Simulation summary

crystal  space group  case  theory  remark  result  expt.
AgCdBr3  R3c  -  a learned potential, Reuss's bound at 300 K, on a structure that the potential relaxed and DFT didn't  -  Reuss bulk modulus at 300 K by a learned potential 43.2 GPa  -
lithium aluminium chloride (LiAlCl4)  P2/c  -  r2SCAN+rVV10  -  density 2.47 g/cm³; energy above competing phases 50 meV/atom; cohesive energy 3.67 eV/atom  -
ScZnGe (scandium zinc germanide)  Pnma  wavelength: 633, thickness: 10  PBE, from the optical spectrum  -  plasma energy of the free electrons 3.08 eV  -
inverse spinel Mg2TiO4  Imma  -  r2SCAN  -  formation energy -3.14 eV/atom  Mg2TiO4 (Fd-3m): formation enthalpy -2164 kJ/mol (298 K)
zinc aluminum sulfide (ZnAl2S4)  R3m  -  r2SCAN+rVV10  -  volume 19.4 Å³/atom  ZnAl2S4 (Fd-3m): volume 17.88 Å³/atom (diffraction)
BaMgSe2 (barium magnesium selenide)  Cmc2_1  -  r2SCAN+rVV10  without LO-TO splitting  highest zone-center phonon frequency 319 cm-1  -
ordered SrHf0.5Zr0.5O3  P2_1/c  -  HSE06  -  net magnetic moment 0.00 μB/atom  -
SrIr2As2  P3221  -  r2SCAN  -  volume 20.7 Å³/atom  -
SrAl2ThO6 (strontium aluminum thorium oxide)  R32  -  r2SCAN  -  formation energy -3.53 eV/atom  -
WMoTe3Se  Pm  -  HSE06  -  volume 26.8 Å³/atom  -
KGe2H  P63mc  -  r2SCAN  -  net magnetic moment 0.00 μB/atom  -
ordered K1.5Li1.5Bi  P2_1/m  temperature: 300  Boltzmann equation in PET-MAD, on a structure that the potential relaxed and DFT didn't  -  mean lattice thermal conductivity at 300 K by the Boltzmann equation in a learned potential 0.61 W/(m K); lattice thermal conductivity in its best direction at 300 K by the Boltzmann equation in a learned potential 1.04 W/(m K); lattice thermal conductivity in its worst direction at 300 K by the Boltzmann equation in a learned potential 0.37 W/(m K); ratio of the best direction's lattice thermal conductivity to the worst's at 300 K by the Boltzmann equation in a learned potential 2.86; mean lattice thermal conductivity with one isotope of each element at 300 K by the Boltzmann equation in a learned potential 0.61 W/(m K); mean width of the phonons, as a share of their frequency, at 300 K by the Boltzmann equation in a learned potential 5.5 %  -
WO2Br  Imm2  -  r2SCAN  -  computed band gap 1.36 eV  -
CaY3Te4  Pm-3m  -  r2SCAN  -  formation energy -1.61 eV/atom  -
RbBa4Sb3O  I4/mcm  -  G0W0 from r2SCAN (with r2SCAN's spin-orbit coupling added)  -  computed least direct gap by G0W0 with spin-orbit coupling 2.03 eV; computed excess of the least direct gap over the band gap by G0W0 with spin-orbit coupling 0.09 eV  -
ZrGeH  Cmcm  -  r2SCAN  -  density 6.76 g/cm³; energy above competing phases 157 meV/atom; cohesive energy 4.44 eV/atom; states at Fermi level 0.39 per eV per atom  -
LiYS2 (lithium yttrium sulfide)  R-3m  -  r2SCAN with independent particles and HSE06's gap, at long wavelengths  -  long-wave birefringence by independent particles 0.084; long-wave refractive index by independent particles 2.30  -
RbNb4O5F  P4/mmm  -  r2SCAN  -  formation energy -2.54 eV/atom  -
Na2Ba2UO2S4  P-1  -  r2SCAN+rVV10  -  net magnetic moment 0.00 μB/atom  -
Cs2SnP2  Ibam  -  r2SCAN+rVV10  -  density 4.05 g/cm³; energy above competing phases 9 meV/atom; cohesive energy 2.95 eV/atom  -
gamma-ZrH  P42/mmc  -  r2SCAN  -  formation energy -0.49 eV/atom  -
B2 CaCd  Pm-3m  -  PBE  -  computed band gap 0.00 eV  -
K-Na-Hg compound K3Na2Hg3  P6_3/mcm  -  r2SCAN  -  width of the clear window above the lowest plasmon 0.40 eV; width of the hyperbolic range of photon energy 0.00 eV; chroma C* 5; lightness L* 90; redness a* 0.00; yellowness b* 5  -
NaCu4S4 (sodium copper sulfide)  P-3m1  -  anisotropic Eliashberg theory in PBEsol  -  superconducting temperature by anisotropic Eliashberg theory 0.0 K  -
Ba3Sr2CaO6 (barium strontium calcium oxide)  Pmm2  -  r2SCAN  -  computed least direct gap 2.46 eV  -
iodine(I) bromide (IBr)  Cmcm  -  r2SCAN+D4  -  volume 38.0 Å³/atom  -
Na4BaSbP  R3m  -  r2SCAN  -  volume 28.5 Å³/atom  -
ordered Mg0.5Cd0.5SiAs2  I-4  -  r2SCAN+rVV10  -  volume 23.4 Å³/atom  -
Hg-In compound HgIn  R-3m  -  r2SCAN  -  net magnetic moment 0.00 μB/atom  -
Li2GeS3  C2/m  -  r2SCAN  -  density 2.43 g/cm³; cohesive energy 3.63 eV/atom  -
KGeClF2  P2_1/m  -  PBE  -  computed band gap 3.67 eV  -
Mg-Rh-Zn-Sn compound Mg4Rh2ZnSn  P-4m2  -  r2SCAN+rVV10  -  volume 16.4 Å³/atom  -